Simulation summary

Formula, Space group, Case, Method, Remark, Result, experiment
LaB6 (lanthanum hexaboride), "Pm-3m, #221", -, PBE, -, DOS near EF (about ±0.2 eV) 0.119 states/eV per atom, -
Cd2SSe, "P-4m2, #115", -, PBEsol, -, a-axis length 4.215 Å; unit cell dimension c 5.960 Å; calculated density 5.267 g cm⁻³; average distance from each atom to its closest neighbor 2.561 Å, -
ceria (CeO2), Fm-3m, -, r2SCAN, -, a-axis length 5.435 Å; calculated density 7.121 g cm⁻³; average distance from each atom to its closest neighbor 2.353 Å; shortest O nearest-neighbour distance 2.353 Å; maximum first-shell bond length around oxygen 2.353 Å, "a = 5.41 Å (fluorite, X-ray diffraction), density = 7.3 g/cm³ (given as specific gravity)"
wurtzite GaP, P63mc, -, PBEsol, -, Debye temperature (elastic) 429.7 K, GaP (F-43m): Debye temperature = 446 K (300 K)
AlPO4 (aluminum phosphate), "I-4, #82", under an applied pressure of 12 GPa, PBEsol, -, "lowest Γ-point phonon frequency excluding acoustic modes (imaginary reported as negative) 210.2 cm-1; mean phonon thermal conductivity κph at a temperature of 300 K 14.33 W/(m K); κL (⊥ c, 300 K) 11.54 W/(m K); κph ∥ c at 300 K 19.90 W/(m K); lattice thermal conductivity (κxx + κyy + κzz)/3 at 300 K with one isotope per element 14.34 W/(m K)", -
MgK2C2O6, "R-3m, #166", -, PBEsol, -, calculated minimum vertical band gap 4.015 eV, -
hexagonal WC, P-6m2, +2% biaxial strain in the (0001) plane, PBEsol, without LO-TO splitting, highest-frequency Γ mode without LO–TO splitting 598 cm-1, -
B2 ZnAu, "Pm-3m, #221", uniaxially strained by +0.5% along [111], r2SCAN, -, basal-plane ρλ 8.186 10⁻¹⁶ Ω m²; out-of-plane (c-axis) ρλ product 8.037 10⁻¹⁶ Ω m², -
WMo3N4, P-6m2, -, MACE-MPA-0 (machine-learned potential), -, C44 195.0 GPa; Voigt-Reuss-Hill Poisson ratio ν_VRH 0.289; longitudinal sound speed in the polycrystalline material 8.026 km s⁻¹; shear sound speed (polycrystalline) 4.370 km s⁻¹; Debye temperature (elastic) 675.0 K, -
NiYSb, "F-43m, #216", "[001] axis strained by +3%, remaining dimensions unchanged", HSEsol, -, calculated electronic band gap 0.38 eV, -
KF, Fm-3m, -, PET-OMAD-S (machine-learned potential), -, G_VRH 17.92 GPa; E_VRH 45.15 GPa; C11 66.10 GPa; C12 13.95 GPa; C44 13.88 GPa; Voigt-Reuss-Hill Poisson ratio ν_VRH 0.260, "shear modulus = 16.41 GPa (rock salt, 300 K, Hill average of single-crystal constants, ultrasonic pulse), Young's modulus = 41 GPa, C11 = 65.6 GPa (NaCl type, single crystal, 298 K), C12 = 14.6 GPa (NaCl type, single crystal, 298 K), C44 = 12.32 GPa (cubic, single crystal, 295 K), Poisson's ratio = 0.275 (rock salt, 295 K, Hill average of single-crystal constants, ultrasonic pulse)"
ZnMgO2, "P-6m2, #187", -, PBEsol, -, directionally averaged hole effective mass (harmonic mean) 1.005 m_0; G_VRH 51.80 GPa; E_VRH 138.8 GPa; C11 195.9 GPa; C12 138.0 GPa, -
cubic potassium antimonide, -, -, r2SCAN, -, atomic volume 37.8 Å³/atom, volume = 38.29 Å³/atom (diffraction)
6H-silicon carbide, -, under biaxial strain of +0.8% in the (11-20) plane, MEAM (force field), -, atomic volume 10.5 Å³/atom, "unstrained SiC (6-layer polytype, P63mc): volume = 10.36 Å³/atom (diffraction)"
rock-salt germanium monosulfide, -, -, WC, -, heat of formation -0.28 eV/atom, "GeS (Pnma): formation enthalpy = -69 kJ/mol, or -0.358 eV/atom (298 K)"
Y2C (diyttrium carbide), "R-3m, #166", under an applied pressure of 4.5 GPa, PBE, -, atomic volume 21.6 Å³/atom, Y2C (R-3m) at ambient pressure: volume = 22.71 Å³/atom (diffraction)
PbCdO3, "R-3c, #167", -, r2SCAN, -, heat of formation -0.94 eV/atom, -
Pb2BaAs2, "P-3m1, #164", -, PET-OMAD-S (machine-learned potential), -, G_VRH 10.09 GPa; E_VRH 27.52 GPa; C11 54.62 GPa; C12 46.49 GPa; C13 21.95 GPa; C33 35.94 GPa, -
AgIn, P3m1, -, PBE, -, heat of formation 0.06 eV/atom, -
LiNa2F3, "Immm, #71", -, PBEsol, -, calculated electronic band gap 6.63 eV, -
TaVC2, "P-6m2, #187", -, PBE, -, heat of formation -0.38 eV/atom, -
ZnCdSe2, "R3m, #160", -, PBEsol, -, calculated density 5.523 g cm⁻³; average distance from each atom to its closest neighbor 2.491 Å; a-axis length 4.134 Å; unit cell dimension c 20.46 Å; average of the 4 shortest interatomic distances from the Cd site 2.605 Å, -
CuAu-type GaInP2, -, -, LAK, -, atomic volume 23.7 Å³/atom, -
GaPtLi2, "F-43m, #216", lattice fixed to that of Li2PtAl, r2SCAN, -, calculated electronic band gap 0.00 eV, -
TlSe-type thallium indium ditelluride, -, -, PBEsol, -, bulk elastic modulus 27 GPa, "bulk modulus = 19.4 GPa (tetragonal TlSe-type (B37), powder, high-pressure synchrotron XRD)"
Pt2In3, P-3m1, -, r2SCAN, -, phonon-limited in-plane resistivity ρab at 300 K 7.804 micro-ohm cm; phonon-induced electrical resistivity in the c direction at 300 K 14.51 micro-ohm cm; λep 0.223; electron mean free path (EMFP) at 300 K 20.68 nm, -
AlGa2P3, "P3m1, #156", -, GFN1-xTB (tight binding), -, atomic volume 22.1 Å³/atom, -
NbAs, I41md, -, LDA, -, atomic volume 16.8 Å³/atom, volume = 17.39 Å³/atom (diffraction)
D022 tantalum trialuminide, -, -, EAM (force field), without LO-TO splitting, highest-frequency Γ mode without LO–TO splitting 277 cm-1, -
BaBi3, Pm-3m, -, PBEsol, -, lowest Γ-point phonon frequency excluding acoustic modes (imaginary reported as negative) 45.90 cm-1, -
ZrTaC2, P4/nmm, -, PBEsol, -, calculated density 10.45 g cm⁻³; average distance from each atom to its closest neighbor 2.220 Å; a-axis length 3.216 Å; unit cell dimension c 9.098 Å; average of the 6 shortest interatomic distances from the Zr site 2.298 Å, -
GaSrGeH, "P3m1, #156", under biaxial strain of +1% in the (0001) plane, PBEsol, -, εzz (z normal to the (0001) plane) -0.657 %, -